First-principles data

| formula | symmetry | system | theory | volume [Å³ per atom] | expt. |
|---|---|---|---|---|---|
| 15R-carborundum | - | - | PBE | 10.5 | SiC (P3m1): volume = 10.34 Å³/atom (diffraction) |
| Ga<sub>2</sub>SbAs | No. 115 | - | MACE-MPA-0 (machine-learned potential) | 26.7 | - |
| Pb<sub>2</sub>ZrSnO<sub>6</sub> | No. 8 | - | MACE-MPA-0 (machine-learned potential) | 14.8 | - |
| PbZnSe<sub>2</sub> | No. 156 | - | rev-vdW-DF2 | 26.4 | - |
| MnCoTi<sub>2</sub>O<sub>6</sub> | No. 146 | - | rigid-ion Morse (force field) | 10.5 | - |
| ZnSnPAs | No. 25 | -1% uniaxial strain along [010] | revPBE+D3(BJ) | 23.2 | - |
| HfTi<sub>2</sub>V<sub>3</sub>N<sub>6</sub> | No. 12 | -2% uniaxial strain along [001] | r2SCAN | 9.4 | - |
| BST 50/50 (BaSrTi<sub>2</sub>O<sub>6</sub>) | No. 6 | +2.25% uniaxial strain along [010] | PBEsol | 12.4 | - |